| formula | space group | system | lab value | functional | remark | calculated band gap [eV] |
|---|---|---|---|---|---|---|
| tin tetrafluoride (SnF4) | I4/mmm | - | - | PBE+D3 | - | 3.22 |
| double perovskite cesium sodium bismuth chloride | - | lattice parameters and atomic positions from r2SCAN+rVV10 | optical gap 3.42 eV (UV-vis absorption) | HSE06 | - | 4.70 |
| Ba2InSbSe5 | Cmc21 | lattice parameters and atomic positions from r2SCAN+rVV10 | band gap 1.92 eV (powder) | G0W0 from r2SCAN, plus r2SCAN's shift by spin-orbit coupling | - | 1.74 |
| thallium arsenic selenide (Tl3AsSe3) | R3m | - | band gap 1.3 eV | revTPSS | - | 0.43 |
| cadmium antimonide (CdSb) | Pbca | lattice parameters and atomic positions from r2SCAN+rVV10 | band gap 0.45 eV (300 K, quoted from Ermanis and Miller) | HSE06 | - | 0.52 |
| KV2O4(IO3)3 | Ima2 | - | - | PBEsol | - | 1.42 |
| indium(III) nitride (InN) | - | - | band gap 0.7 eV (approximate) | HSE06+D3 | - | 0.81 |
| silver orthoperiodate (Ag5IO6) | R-3c | - | band gap 1.4 eV (optical) | r2SCANh | - | 0.97 |
| Tl6SeI4 | P4/mnc | on the r2SCAN+rVV10 structure | band gap 1.86 eV | G0W0 from r2SCAN | - | 2.48 |
| Ba2YInSe5 | Cmc21 | - | band gap 2.31 eV (powder, diffuse reflectance) | HSE06 | - | 2.12 |
| shcherbinaite (vanadia) | - | - | optical gap 2.38 eV (orthorhombic layered (Pmmn), optical reflectance) | rev-vdW-DF2 | - | 1.76 |
| CsYTe3O8 | R-3 | - | - | HSEsol | - | 4.63 |
| CsCdInTe3 | C2/c | - | band gap 1.78 eV (direct) | PBE+D3 | - | 1.32 |
| Na3MoO4Cl | P4/nmm | r2SCAN-optimized structure | - | an optimally tuned hybrid with spin-orbit coupling | - | 7.36 |
| AsSeI | P21/c | lattice parameters and atomic positions from r2SCAN+rVV10 | - | r2SCAN0 | - | 2.88 |
| SrMn2As2 | P-3m1 | - | - | HSEsol | - | 0.96 |
| perovskite lanthanum rhodate | - | r2SCAN-optimized structure | band gap 1.6 eV | r2SCAN's gap plus its shift to 300 K, by r2SCAN's harmonic phonons, and in part a learned potential's expansion of a structure that it relaxed and DFT didn't | - | 0.64 |
| indium(III) arsenide (InAs) | - | - | band gap 0.36 eV | BLYP | - | 0.00 |
| BeAlSiO4(OH) | P21/c | - | - | r2SCAN0 | - | 8.85 |
| CsSmGeSe4 | P212121 | lattice parameters and atomic positions from r2SCAN+rVV10 | band gap 2.2 eV (orthorhombic) | r2SCAN0 | 4f levels left out | 3.47 |
| yttrium gallium garnet (Y3Ga5O12) | Ia-3d | r2SCAN-optimized structure | optical gap 5.5 eV (295 K, absorption onset) | B3LYP | - | 5.70 |
| cesium silver bismuth chloride double perovskite | Fm-3m | - | band gap 2.77 eV (elpasolite (double perovskite), powder, indirect) | PBE0 | - | 3.58 |
| zircon-type YAsO4 | I41/amd | on the r2SCAN structure | - | G0W0 from r2SCAN, plus r2SCAN's shift by spin-orbit coupling | - | 7.19 |
| chromium trichloride (CrCl3) | C2/m | cell and atomic positions from r²SCAN+U+rVV10 | optical gap 3.1 eV (monoclinic layered, optical transmission) | HISS | - | 4.70 |